DFT results

PtSe$_{10}$Sn$_{4}$ in P-3m1 was studied in rev-vdW-DF2, where its mean atomic volume equals 24.9 Å³/atom.

LiInO2 in I41/amd (+2.4% biaxial strain in the (001) plane, other dimensions held) was studied in PBEsol (remark: doubtful), where its m$_{h}$* (harmonic average over directions) equals 1.721 m_e.

AlNbO$_{4}$ (aluminum orthoniobate) in P-4m2 (at 6 GPa) was studied in optB88-vdW (remark: doubtful), where its m$_{h}$* (harmonic average over directions) equals 1.070 m_e.

AlSbO$_{4}$ (aluminium antimonate) in P3$_{1}$21 (at 3 GPa) was studied in PET-MAD-S 1.6 (machine-learned potential), where its mean atomic volume equals 14.0 Å³/atom.

Within PBE, GeMgO$_{4}$Zn in I2$_{1}$2$_{1}$2$_{1}$ (-1.2% uniaxial strain along [010]) is found to have a longest Mg bond length in the first coordination shell of 1.985 Å and a mean transverse normal strain of 0.424 %.

ScS in Fm-3m (on the lattice of SmS) was studied in PBEsol (remark: without LO-TO splitting), where its highest Γ-point phonon frequency equals 136 1/cm.

Within PBEsol, ordered In$_{0.5}$Ga$_{0.5}$As$_{0.5}$Sb$_{0.5}$ in Ima2 is found to have a ΔE$_{f}$ of -0.13 eV per atom.

SiGe in R-3m (+3% biaxial strain in the (10-10) plane) was studied in PBE, where its lattice constant a equals 3.957 Å, its unit-cell edge length c equals 20.04 Å, its ρ$_{calc}$ equals 3.616 g cm⁻³, its average nearest-neighbour interatomic distance equals 2.441 Å, its minimum first-shell coordination distance d$_{min}$ of Ge equals 2.467 Å and its longest Ge bond length in the first coordination shell equals 2.494 Å.

Within PBEsol, ordered CdS$_{0.5}$Se$_{0.5}$ in R3m (+1.5% biaxial strain in the (0001) plane) is found to have a mean atomic volume of 26.9 Å³/atom.

Within PET-MAD-S 1.6 (machine-learned potential), SnGeTe2 in Cm is found to have a mean atomic volume of 30.5 Å³/atom.

YTaO4 in P-4m2 was studied in HSE06, where its calculated minimum direct band gap equals 4.248 eV. In the lab, YTaO4 (C2/c) shows an optical gap of 5.0 eV (single crystal, absorption edge from Tauc plots of polarized transmittance).

KNb$_{2}$O$_{6}$Sr in P4/mmm was studied in r2SCAN, where its ρ$_{calc}$ equals 5.234 g cm⁻³, its average nearest-neighbour interatomic distance equals 2.171 Å, its lattice constant a equals 5.680 Å, its unit-cell edge length c equals 4.017 Å and its average distance from the K site to its 12 nearest neighbors equals 2.867 Å.

MgZnGaAl3O8 in R3m (-1.6% biaxial strain in the (0001) plane) was studied in HSE06@PBE, where its calculated minimum direct band gap equals 5.913 eV.

CNbTa in P3m1 (+1.5% biaxial strain in the (10-10) plane) was studied in RPBE (remark: doubtful: the k-mesh, or the interpolation on it, may be too coarse), where its density of states N(E) averaged over approximately E$_{F}$ ± 0.2 eV equals 0.270 states/eV per atom.

Ba2Hf2N3H3 in P-4m2 was studied in PET-MAD-S 1.6 (machine-learned potential), where its mean atomic volume equals 14.9 Å³/atom.

Within PBE, NbSi$_{2}$Ti in Cmmm is found to have a mean atomic volume of 15.3 Å³/atom.

Within PBEsol, ceria (CeO2) in Fm-3m (-1% biaxial strain in the (111) plane) is found to have a calculated band gap of 1.98 eV. Experiment gives unstrained CeO2 (Fm-3m) a band gap of 3.2 eV (approximate value).

Within PBEsol, BaO$_{6}$PbSn$_{2}$ in Amm2 (+1% biaxial strain in the (001) plane) (remark: without LO-TO splitting) is found to have a highest Γ-point phonon frequency of 658 1/cm.

PbV$_{3}$ in P6$_{3}$/mmc (+0.5% biaxial strain in the (0001) plane) was studied in PET-OMat-S (machine-learned potential), where its elastic strain energy equals 0.470 meV per atom and its mean biaxial stress (tension positive) equals 0.893 GPa.

Within PBEsol, Li$_{2}$PbO$_{3}$ (lithium metaplumbate) in C2/c is found to have a mean atomic volume of 10.7 Å³/atom.

Within rVV10, CuO$_{4}$Sn$_{2}$Zn in P4mm (at 6 GPa) is found to have a mean atomic volume of 13.7 Å³/atom.

TaN (tantalum(III) nitride) in P6$_{3}$mc was studied in r2SCAN, where its ρ$_{calc}$ equals 12.50 g cm⁻³, its average nearest-neighbour interatomic distance equals 1.963 Å, its lattice constant a equals 3.135 Å, its unit-cell edge length c equals 6.086 Å and its average distance from the Ta site to its 4 nearest neighbors equals 2.071 Å. When TaN (hexagonal) is measured, the density is 14.36 g/cm³ (X-ray density).

Within PBE, Mo$_{3}$N$_{4}$Ta in R-3m (at 12 GPa) is found to have a calculated band gap of 0.00 eV.

AsGa$_{2}$N in R3m (+0.75% uniaxial strain along [1-100]) was studied in PBE, where its lattice constant a equals 3.653 Å, its unit-cell edge length c equals 18.26 Å, its ρ$_{calc}$ equals 5.420 g cm⁻³, its average nearest-neighbour interatomic distance equals 2.117 Å, its minimum first-shell coordination distance d$_{min}$ of Ga equals 1.966 Å and its longest Ga bond length in the first coordination shell equals 2.185 Å.